First-principles data

## CdAl$_{7}$ [No. 10]
MACE-MPA-0 (machine-learned potential) results
bulk modulus B$_{0}$: 76 GPa

## MgAl$_{3}$ [No. 65], lead replacing aluminum (Pb$_\text{Al}$) (next to 8 Al and 4 Mg), 1-in-24 replacement
PET-MAD-S 1.6 (machine-learned potential) results
energy of substitution: 0.69 eV

## BaPbHf2O6 [Pmm2]
DFT-PBEsol results
theoretical largest spacing between adjacent energy levels near the Fermi level: 3.355 eV
theoretical electronic gap between occupied and empty levels: 3.355 eV

## K$_{4}$HfCS$_{6}$(010) slab [No. 44], thickness t = 5.7 Å
optB86b-vdW results
remark: doubtful: it includes the strain energy of another functional's geometry
surface energy γ: 0.36 J m⁻²

## zinc blende ZnO
PET-OMAD-S+D3(BJ) (machine-learned potential) results
longitudinal wave velocity of the polycrystalline aggregate: 5.818 km/s
transverse acoustic velocity v$_{T}$ in polycrystalline form: 2.493 km/s
Debye characteristic temperature from elastic data: 370.7 K
expt.: ZnO (P63mc): longitudinal speed of sound 6350 m/s, transverse speed of sound 2.84 km/s (Voigt-Reuss-Hill average of measured elastic constants), Debye temperature 415 K

## FeCoTe2 [Imm2], (100) surface, 9.8 Å film
DFT-PBEsol results
WF: 4.57 eV

## SnSiGe2 [P-4m2]
PET-OMat-S (machine-learned potential) results
ΔH$_{mix}$ relative to SiGe (F$\bar{4}$3m) and SnGe (F$\bar{4}$3m): 47.76 meV/atom

## orthorhombic PtSi [Pnma], (100) surface, 11.2 Å film
DFT-PBE results
remark: doubtful: it includes the strain energy of another functional's geometry
surface energy γ: 1.47 J m⁻²

## ZnInGaTe$_{4}$ [No. 82]
DFT (LDA) results
remark: doubtful: it includes the strain energy of another functional's geometry
ΔH$_{mix}$ relative to ZnIn$_{2}$Te$_{4}$ (I$\bar{4}$) and ZnGa$_{2}$Te$_{4}$ (I$\bar{4}$): 1.396 meV/atom

## w-BN [No. 186]
HSE06@PBE results
theoretical band gap: 6.57 eV
expt.: BN (phase not stated): band gap 6.0 eV

## Sr4Se3S [Pm-3m]
PET-OMat-S+D3(BJ) (machine-learned potential) results
formation energy per atom: -2.16 eV per atom

## karelianite (V$_{2}$O$_{3}$), (0001) surface, thickness t = 9.5 Å
optB88-vdW results
magnetization M: 0.59 μB/atom

## fcc Hf, neutral hafnium vacancy (V$_\text{Hf}$), periodic cell with 27 atoms
DFT-PBEsol results
average nearest-neighbor outward relaxation at the defect site: 0.052 Å
maximum atomic displacement in the host lattice: 0.052 Å

## Sc$_{2}$Se$_{2}$Te [No. 166], 2D sheet, 2-layer slab
DFT (r2SCAN) results
electron affinity (EA): 4.65 eV

## PdSi [P213], Sn substituting for Si, 1 in 16
DFT (r2SCAN) results
N(E) within ~0.4 eV of E$_{F}$: 0.355 states/eV per atom

## Zr$_{2}$CN(110) slab [No. 123], thickness t = 9.2 Å
r2SCAN+SOC results
N(E) within ~0.2 eV of E$_{F}$: 0.185 states/eV per atom